First-principles data

CrB4 in Pnnm; revTPSS; formation energy from the elements: -0.33 eV per atom
WMo in Cmme, (010) biaxial strain, ε = -1%; GGA-PBE; maximum distance from Mo to its first-shell neighbors: 2.755 Å; strain perpendicular to the (010) plane: 0.899 %
TiAl12 in Im-3; SevenNet-0 (machine-learned potential); polycrystalline longitudinal sound velocity: 6.109 km s⁻¹; vt (polycrystal): 2.747 km s⁻¹; ΘD (elastic): 360.7 K
Na2LiCo3O6 in C2/m, -3% biaxial strain in the (001) plane; GGA-PBE; calculated minimum vertical band gap: 0.977 eV
Hf2ZrTiN4Br4, sheet; GGA-PBE (remark: doubtful); valence band maximum below the vacuum level: 6.38 eV
Li2NaPb in Fm-3m; PBE+SOC; density of states within about 0.2 eV of the Fermi energy: 0.374 states/eV per atom; mean magnitude of the group velocity on the Fermi surface: 5.929 10⁵ m/s
Pb3ZrTi2O9 in Pm, uniaxial ε_[010] = -1.5%, ε⊥ = 0; GGA-PBEsol; mean nearest-neighbour (NN) spacing: 2.014 Å; shortest Zr–X distance (X in the first shell): 1.962 Å; maximum distance from Zr to its first-shell neighbors: 2.109 Å
TiWSi4 in Amm2, uniaxial strain ε = -3.6% along [001]; GGA-PBEsol; density of states within about 0.2 eV of the Fermi energy: 0.475 states/eV per atom; energy relative to the unstrained structure: 13.96 meV/atom; σ (uniaxial, tension positive): -9.482 GPa
Pt3PdGe2Si2 in Pm; r²SCAN; density of states within about 0.2 eV of the Fermi energy: 0.247 states/eV per atom
InS, sheet, +1.2% uniaxial strain along a shortest lattice vector; HSE; calculated minimum vertical band gap: 2.874 eV
VWN2 in R-3m, external pressure of 20 GPa; GGA-PBEsol (remark: doubtful); density of states within about 0.2 eV of the Fermi energy: 0.690 states/eV per atom; mean magnitude of the group velocity on the Fermi surface: 3.996 10⁵ m/s
Ga3P2As in P3m1, lattice fixed to that of In3P2As; DFT-LDA; B0: 23 GPa
PbNbO3 in Pm-3m; GGA-PBEsol; average volume per atom: 13.2 A^3/atom
silver (Ag); GGA-PBE; mean magnitude of the group velocity on the Fermi surface: 13.90 10⁵ m/s; G_VRH: 27.87 GPa; Young's modulus E in the Hill approximation: 75.88 GPa; C11: 111.3 GPa; C12: 81.26 GPa; C44: 42.07 GPa; vs experiment: shear modulus 27 GPa (approximate), Young's modulus 83 GPa (bulk reference value), C11 122 GPa (cubic, 298 K), C12 93.4 GPa (fcc, 298 K), C44 43.7 GPa (single crystal)
InGaAlN3 in P3m1, uniaxial strain ε = +1.2% along [11-20]; SevenNet-l3i5 (machine-learned potential); energy relative to the unstrained structure: 1.155 meV/atom; σ (uniaxial, tension positive): 2.413 GPa
Si5C4Ge in R3m; r2SCAN+rVV10 (remark: doubtful: it includes the strain energy of another functional's geometry); formation energy from the elements: 0.48 eV per atom
GaAl2B3N6 in P3m1; HSEsol; calculated minimum vertical band gap: 5.154 eV
DyMn3Rh3As4 in Amm2; GGA-PBE; a-axis length: 3.845 Å; unit-cell parameter b: 7.180 Å; lattice constant c: 12.40 Å
MoSeTe, atomically thin sheet; GGA-PBE; formation energy from the elements: -0.47 eV per atom
Si5GeN8 in Cc, (001) biaxial strain, ε = -1%; HSE06@PBE; calculated minimum vertical band gap: 6.076 eV
Ni2PI in P3m1; MACE-MPA-0 (machine-learned potential) (remark: doubtful: it relaxed to a cell whose proportions differ from the given one's by over 8%); B0: 24 GPa
Pt3Au in Pm-3m; EAM (force field); B0: 251 GPa
In2GaBN4 in Pm; LAK; average electron effective mass: 0.16 m_e
Fe8CoNi3 in P-3m1; EAM (force field) (remark: without LO-TO splitting); highest optical phonon frequency at Γ: 282 1/cm
CoWP in Pnma, shear strain of +1.5% between the [100] and [010] directions; revPBE; calculated E_gap: 0.00 eV
magnesite (MgCO3) in R-3c, +3.6% uniaxial strain along [11-20]; GGA-PBE; a-axis length: 4.697 Å; lattice constant c: 15.04 Å; ρ_calc: 2.861 g/cm3; mean nearest-neighbour (NN) spacing: 1.462 Å; shortest Mg–X distance (X in the first shell): 2.112 Å; maximum distance from Mg to its first-shell neighbors: 2.186 Å; vs experiment: unstrained MgCO3 (R-3c): a = 4.635, c = 15.023 Å (diffraction), density 2960 kg/m³, or 2.96 g/cm³ (298 K)
In2ScAlO6 in P-6m2; MACE-MPA-0 (machine-learned potential); average volume per atom: 12.3 A^3/atom
β-cristobalite silica in I-42d, (001) biaxial strain, ε = -0.5%; HSE06@PBE; calculated E_gap: 7.57 eV; vs experiment: unstrained SiO2 (P3221): optical gap 9.65 eV (low-loss EELS onset)
HfTi2VSi4 in Pmm2; GGA-PBE; density of states within about 0.2 eV of the Fermi energy: 0.551 states/eV per atom
Y3In5N8 in Cmm2, (001) biaxial strain, ε = -1.2%; DFT-LDA; maximum distance from N to its first-shell neighbors: 2.384 Å; strain perpendicular to the (001) plane: 0.811 %
PbCdSSe in R3m; r2SCAN+rVV10; a-axis length: 4.018 Å; lattice constant c: 20.97 Å; ρ_calc: 7.319 g/cm3; mean nearest-neighbour (NN) spacing: 2.824 Å; shortest Pb–X distance (X in the first shell): 3.021 Å; maximum distance from Pb to its first-shell neighbors: 3.038 Å
PtAuCd2Ge2 in R-3m; GGA-PBE; ρ_calc: 9.847 g/cm3; mean nearest-neighbour (NN) spacing: 2.711 Å; a-axis length: 4.358 Å; lattice constant c: 23.44 Å; mean bond length between the Cd site and its 7 nearest neighbours: 2.928 Å